First-principles data

According to PBEsol, RbAsO2 (space group I-4) has a calculated smallest direct gap of 3.45 eV.
At the HSE06 level, HgZn2Se2Br2 (space group P-4m2) shows a calculated smallest direct gap of 2.02 eV.
According to r2SCAN, cubic UN$_{2}$ (space group Fm-3m) has a calculated smallest direct gap of 1.07 eV.
According to r2SCAN, rhombohedral Sc$_{7}$CoCl$_{12}$ (space group R-3) has a calculated smallest direct gap of 0.26 eV.
According to HSE06, Cs2InSbCl6 (space group Fm-3m) has a calculated smallest direct gap of 1.38 eV, a calculated E$_{gap}$ with SO coupling of 1.00 eV, a theoretical density of 3.28 g/cc and a signed distance to the hull of all other phases (positive above) of 113 meV per atom.
At the HSE06 level, monoclinic YLiO$_{2}$ (space group P2$_{1}$/c) shows a calculated smallest direct gap of 5.86 eV.
At the HSE06 level, orthorhombic Bi$_{2}$I$_{4}$O$_{13}$ (space group P2$_{1}$2$_{1}$2$_{1}$) shows a calculated smallest direct gap of 4.46 eV.
According to HSE06, cubic Ca$_{3}$AsCl$_{3}$ (space group I4$_{1}$32) has a calculated smallest direct gap of 2.81 eV.
According to HSE06, orthorhombic ThBe$_{2}$B$_{2}$O$_{7}$ (space group Pmn2$_{1}$) has a calculated smallest direct gap of 6.47 eV.
According to HSE06, rhombohedral Hg$_{2}$MgTeO$_{6}$ (space group R-3) has a calculated smallest direct gap of 2.07 eV.
Experimentally, CdS (phase not stated) has a density of 4.82 g/cm³ (single crystal, hexagonal, class 6mm). Experimentally, CdS (wurtzite, P63mc) has a band gap of 2.42 eV (at Γ). According to HSE06+D3, rhombohedral CdS (space group R3m) has a calculated smallest direct gap of 2.12 eV and a theoretical density of 5.03 g/cc.
At the HSE06 level, rhombohedral InBi$_{2}$Se$_{4}$I (space group R3m) shows a calculated smallest direct gap of 1.43 eV.
Measurements on AgCl (Fm-3m) find a smallest direct gap of 5.15 eV (single crystal, direct transition at zone centre). At the HSE06 level, AgCl (space group P63/mmc) shows a calculated smallest direct gap of 2.39 eV.
According to HSE06, hexagonal K$_{4}$Po$_{3}$ (space group P6$_{3}$/mmc) has a calculated smallest direct gap of 1.36 eV.
As measured, AlCaLiF6 (P-31c) has a band gap of 12.65 eV (single crystal, synchrotron VUV reflection and luminescence excitation spectra). At the r2SCAN+rVV10 level, trigonal AlCaLiF$_{6}$ (space group P-31c) shows a calculated smallest direct gap of 8.84 eV.
According to HSE06, orthorhombic Hf$_{2}$N$_{2}$S (space group Immm) has a calculated smallest direct gap of 3.20 eV.
According to HSE06, monoclinic V$_{2}$AlTlO$_{8}$ (space group C2/m) has a calculated smallest direct gap of 3.70 eV.
According to HSE06, tetragonal In$_{2}$MgTe$_{4}$ (space group I-4) has a calculated smallest direct gap of 2.01 eV and a calculated E$_{gap}$ with SO coupling of 1.71 eV.
Experimentally, Al2MgO4 (Fd-3m) has a density of 3.58 g/cm³ (293 K). According to HSE06, normal spinel Al$_{2}$MgO$_{4}$ has a calculated smallest direct gap of 7.22 eV, a theoretical density of 3.59 g/cc and a signed distance to the hull of all other phases (positive above) of -47 meV per atom.
According to HSE06, monoclinic CrBa$_{2}$O$_{4}$F$_{2}$ (space group C2) has a calculated smallest direct gap of 4.51 eV.
According to r2SCAN, SrGa2Br5F (space group P212121) has a calculated smallest direct gap of 4.08 eV.
As measured, NaInO2 (R-3m) has a band gap of 3.9 eV (powder). According to HSE06, NaInO2 (space group R-3m) has a calculated smallest direct gap of 3.74 eV.
According to HSE06, tetragonal Cs$_{4}$N$_{9}$Br (space group P4$_{2}$/mmc) has a calculated smallest direct gap of 5.18 eV.
Measurements on Al0.5In0.5P (alloy, F-43m) find a smallest direct gap of 2.69 eV (film, 5 K). At the HSE06 level, CuPt-ordered AlInP$_{2}$ (space group R3m) shows a calculated smallest direct gap of 2.45 eV.
In experiments on TlI (Cmcm), the band gap is 2.8 eV. At the HSE06 level, TlI (space group Cmcm) shows a calculated smallest direct gap of 2.62 eV.
As measured, InTeI (monoclinic, P21/c) has a density of 5.07 g/cm³ (experimental density, not X-ray). At the HSE06+D3 level, orthorhombic InTeI (space group Pnnm) shows a calculated smallest direct gap of 2.14 eV, a theoretical density of 5.68 g/cc and a signed distance to the hull of all other phases (positive above) of -24 meV per atom.
In experiments on TiZn2O4 (cubic inverse spinel, Fd-3m), the optical gap is 3.56 eV (direct Tauc plot, phase assigned within multiphase powder, diffuse reflectance Tauc plot). According to r2SCAN, orthorhombic TiZn$_{2}$O$_{4}$ (space group I2$_{1}$2$_{1}$2$_{1}$) has a calculated smallest direct gap of 2.09 eV.
At the HSE06 level, tetragonal LiRbSe (space group P4/nmm) shows a calculated smallest direct gap of 3.44 eV.
According to HSE06, Sr(IO3)2·H2O (space group C2/c) has a calculated smallest direct gap of 5.23 eV.
At the r2SCAN+rVV10 level, rhombohedral CrScS$_{3}$ (space group R3c) shows a calculated smallest direct gap of 1.11 eV.
According to HSE06, rhombohedral ZrLi$_{2}$Cl$_{6}$ (space group R-3) has a calculated smallest direct gap of 4.98 eV.
According to HSE06, orthorhombic CuSiAsS (space group Pca2$_{1}$) has a calculated smallest direct gap of 2.14 eV.